Computed values

tetragonal PbZn4S5 (space group #119) by DFT-PBE -> density 4.591 g/cm³, mean distance to the nearest neighbour 2.417 Å, lattice constant a 3.941 Å, lattice constant c 29.29 Å, mean distance from the Pb site to its 4 nearest neighbours 2.835 Å
cubic BaCl2, +0.75% uniaxial strain along [001] by HSE06@PBE -> calculated band gap 6.71 eV
W6ZnSiS6 (space group P-6) by PET-OMAD-S (machine-learned potential) -> bulk modulus 71 GPa
monoclinic Ta4Ti3C7 (space group #8), -3% biaxial strain in the (001) plane by DFT-PBEsol -> volume 10.1 Å³ per atom
tetragonal Li3NbO8 (space group #121) by PBE0@PBE -> calculated band gap 5.50 eV
triclinic CuMnO2 (space group #2), at 2.5 GPa by DFT-PBEsol -> volume 10.9 Å³ per atom; vs experiment: CuMnO2 (C2/m) at ambient pressure: volume = 11.38 Å³/atom (diffraction)
hexagonal AgGaSSe (space group #187) by DFT (LDA) (remark: doubtful: it includes the strain energy of another functional's geometry) -> formation energy -0.10 eV per atom
Sr2HgCrS4 (space group P4/mmm), +1.5% shear strain between [001] and [100] by DFT-PBEsol (remark: doubtful) -> electron effective mass 0.52 electron masses